{"formula": "MoB3", "sg": "R-3m, #166", "case": "+0.8% (0001) biaxial strain", "xc": "HSE12s", "calculated E_gap [eV]": 0.00}
{"formula": "Fr2BaSrF6", "sg": "Fm-3m, #225", "xc": "DFT-HSE06", "calculated E_gap [eV]": 7.44}
{"formula": "NbP2", "sg": "C2/m", "case": "+0.5% biaxial strain in the (001) plane", "xc": "DFT-r2SCAN", "calculated E_gap [eV]": 0.00}
{"formula": "wurtzite BeTe", "sg": "P63mc, #186", "xc": "evGW0@r²SCAN", "calculated E_gap [eV]": 3.36, "experimental value": "BeTe (zincblende, F-43m): band gap = 2.7 eV"}
{"formula": "Hf2TaVC4", "sg": "I4/mmm", "case": "on the lattice of Hf2TaNbC4", "xc": "DFT-PBEsol", "calculated E_gap [eV]": 0.00}
{"formula": "1T-SnSe2", "sg": "P-3m1, #164", "case": "[11-20], [1-100] shear strain component = +4.5%", "xc": "HSE06+D3", "calculated E_gap [eV]": 1.17, "experimental value": "unstrained SnSe2 (P-3m1): band gap = 1.02 eV"}
{"formula": "NaLiZnSe2", "sg": "P3m1, #156", "xc": "TASK", "calculated E_gap [eV]": 2.78}
{"formula": "MgSiO3 ilmenite", "case": "[11-20], [0001] shear strain component = +2.25%", "xc": "DFT-HSE06", "calculated E_gap [eV]": 8.16, "experimental value": "unstrained MgSiO3 (enstatite, Pbca): band gap = 8.8 eV (300 K, normal-incidence specular reflectance)"}
{"formula": "Ba2Te3S", "sg": "P1, #1", "xc": "DFT-HSE06", "remark": "doubtful: the gap is so narrow that the bands may be crossed or inverted", "calculated E_gap [eV]": 0.11}
{"formula": "GeSn2S5Se", "sg": "P3m1", "xc": "HSE06+D3(BJ)", "calculated E_gap [eV]": 1.19}
{"formula": "CaLa2Zn", "sg": "P4/mmm, #123", "xc": "DFT-PBEsol", "calculated E_gap [eV]": 0.00}
{"formula": "W2Co3Al", "sg": "Cmmm", "case": "-3.6% biaxial strain in the (001) plane", "xc": "TM", "calculated E_gap [eV]": 0.00}
{"formula": "W2AlC", "sg": "Cm, #8", "xc": "HSEsol", "calculated E_gap [eV]": 0.00}
{"formula": "Cs4Pt2S2TeSe", "sg": "Cm, #8", "xc": "DFT-HSE06", "calculated E_gap [eV]": 2.09}
{"formula": "Li5GaO4", "sg": "P2/m, #10", "xc": "DD-r²SCANH", "calculated E_gap [eV]": 7.35}
{"formula": "VTaNbC3", "sg": "P-3m1, #164", "case": "lattice fixed to that of TiTaNbC3", "xc": "DFT (LDA)", "calculated E_gap [eV]": 0.00}
{"formula": "ScLi2Sb", "sg": "P4/mmm, #123", "xc": "DFT-r2SCAN", "calculated E_gap [eV]": 0.00}
{"formula": "MgLa2FeO6", "sg": "R-3, #148", "xc": "DFT-PBEsol", "calculated E_gap [eV]": 0.00}
{"formula": "BaSb2O6", "sg": "P4/mmm, #123", "case": "+1% (001) biaxial strain", "xc": "DFT-HSE06", "remark": "doubtful", "calculated E_gap [eV]": 0.52}
{"formula": "InCoCu2Sn8", "sg": "I4/mmm, #139", "xc": "DFT-r2SCAN", "calculated E_gap [eV]": 0.00}
{"formula": "HfSnS4", "sg": "P3m1", "case": "+1.5% biaxial strain in the (0001) plane, other dimensions held", "xc": "HSE06+D3(BJ)", "calculated E_gap [eV]": 2.02}
{"formula": "Sc2InN3", "sg": "Immm", "xc": "DFT-r2SCAN", "calculated E_gap [eV]": 1.56}
{"formula": "cubic BP", "case": "-2% (110) biaxial strain", "xc": "DFT-PBEsol", "calculated E_gap [eV]": 0.77, "experimental value": "unstrained BP (zinc blende, F-43m): band gap = 2.0 eV"}
{"formula": "zircon (ZrSiO4)", "xc": "B3LYP", "calculated E_gap [eV]": 6.75, "experimental value": "band gap = 7.1 eV (estimate from synchrotron-excited luminescence spectra)"}
{"formula": "RbPBr6", "sg": "C2/m", "case": "+3% biaxial strain in the (001) plane", "xc": "TPSSh", "calculated E_gap [eV]": 1.40}
{"formula": "Zr3CN2", "sg": "Cm", "case": "on the lattice of Nb3CN2", "xc": "TPSS", "calculated E_gap [eV]": 0.00}
{"formula": "ScNiC2", "sg": "Amm2, #38", "xc": "DFT-HSE06", "calculated E_gap [eV]": 0.00}
{"formula": "YZn3Al2", "sg": "P6/mmm, #191", "xc": "DFT-PBEsol", "calculated E_gap [eV]": 0.00}
{"formula": "Ca4Fe", "sg": "Pm-3m, #221", "case": "lattice fixed to that of Ca4Pt", "xc": "DFT-HSE06", "calculated E_gap [eV]": 0.00}
{"formula": "NaScTe2", "sg": "P63/mmc, #194", "xc": "HSEsol", "calculated E_gap [eV]": 1.26, "experimental value": "NaScTe2 (R-3m): band gap = 1.2 eV (powder, optical absorption)"}
{"formula": "CsRbH2Te2", "sg": "Pm, #6", "xc": "r²SCAN+SOC", "calculated E_gap [eV]": 2.68}
{"formula": "Zr2PSeS", "sg": "P2/m, #10", "xc": "HSE06+D3(BJ)", "calculated E_gap [eV]": 0.00}